Simulation summary

compound  space group  case  measured  functional  remark  result
InAl3N3As  Pm  at a pressure of 16 GPa  -  rMS-RPBEl  -  density of states within about 0.2 eV of the Fermi level 0.061 states/eV per atom
PbZnSSe  P6_3mc  at a pressure of 2 GPa  -  rVV10  -  volume 25.3 Å³/atom
YRh  P2_1/m  -  YRh (Pm-3m): volume = 19.77 Å³/atom (diffraction)  r²SCAN+SOC  -  volume 21.1 Å³/atom
RbIn2ClBr2  I4/mmm  keeping the KIn2ClBr2 lattice  -  r2SCAN meta-GGA  -  calculated band gap 1.88 eV
Al3P2As  C222  at 1.5 GPa  -  r²SCAN0  -  calculated smallest direct gap 2.986 eV
BaSrZnAsSb  Pm  -  -  rev-vdW-DF2  -  formation energy -0.90 eV/atom
SrRu2Ge2  I4/mmm  -  -  DFT (PBEsol)  -  volume 18.7 Å³/atom
hcp cobalt  P6_3/mmc  uniaxial strain ε = -1% along [1-100]  -  DFT (PBEsol)  without LO-TO splitting  highest zone-center phonon 266 cm-1
1T-hafnium diselenide  P-3m1  uniaxial strain ε = -0.8% along [11-20]  unstrained HfSe2 (P-3m1): density = 7.46 g/cm³; unstrained HfSe2 (hexagonal, P-3m1): a = 3.75 Å  r²SCAN+D3(BJ)  -  lattice constant a 3.741 Å; lattice constant c 6.208 Å; density 7.462 g/cm³; mean distance to the nearest neighbour 2.657 Å; shortest distance from Se to its first shell of neighbours 2.657 Å; longest distance from Se to its first shell of neighbours 2.664 Å
Sn4SiGe5  Imm2  -  -  GFN1-xTB (tight binding)  -  volume 27.1 Å³/atom
CaSnCl4  C2/m  keeping the CaSnBr4 lattice  -  HSE06+BSE  -  binding energy of the lowest direct exciton 0.872 eV; energy of the lowest bright exciton 3.217 eV; refractive index at 589 nm with excitons 2.066
Ta2TiIr  Fm-3m  -  -  PET-MAD-S 1.6 (machine-learned potential)  -  volume 16.2 Å³/atom
KMg4P3  P4/mmm  -  -  DFT-LDA  -  volume 22.2 Å³/atom
LiAgGa2Te4  I-42m  -  -  BEEF-vdW  doubtful: the gap is so narrow that the bands may be inverted  hole mass (harmonic mean over directions) 0.181 m_e
Sc2CaSnO6  R3  -  -  SevenNet-0 (machine-learned potential)  -  volume 12.8 Å³/atom
NiPt5Cu4Ga2  C2/m  at a pressure of 8 GPa  -  HSE06 hybrid DFT  -  volume 13.0 Å³/atom
YHf2N3  I4/mmm  -  -  PET-MAD-S 1.6 (machine-learned potential)  without LO-TO splitting  highest zone-center phonon 523 cm-1
ScZrRuCo  F-43m  -  -  HSE06 hybrid DFT  doubtful: a missing or small moment may come from starting with too little spin, or none  bulk modulus 164 GPa
TiRu5Al4  P4/mmm  -  -  DFT (PBEsol)  -  elastic constant C33 360.3 GPa; elastic constant C44 111.5 GPa; Poisson's ratio (Hill average) 0.286; longitudinal speed of sound in a polycrystal 6.715 km/s; transverse speed of sound in a polycrystal 3.676 km/s; elastic Debye temperature 514.0 K
BaNiBr6  R-3m  -  -  r²SCAN+rVV10  -  volume 28.1 Å³/atom
InAl4AsSb4  R3m  -0.75% uniaxial strain along [11-20]  -  CHGNet 0.3.0 (machine-learned potential)  -  volume 29.5 Å³/atom
CaNi4O8  R-3m  -1.5% uniaxial strain along [0001], other dimensions held  -  r2SCAN meta-GGA  -  magnetic moment 0.15 μB/atom
TaRh  Pmma  -  -  r2SCAN meta-GGA  -  density of states within about 0.2 eV of the Fermi level 0.827 states/eV per atom; mean Fermi velocity 4.539 10⁵ m/s
molybdenum mononitride  P6_3/mmc  -1.2% (11-20) biaxial strain  -  DFT (PBEsol)  -  density of states within about 0.2 eV of the Fermi level 0.374 states/eV per atom; energy relative to the unstrained cell 7.293 meV/atom; mean in-plane stress, positive in tension -9.922 GPa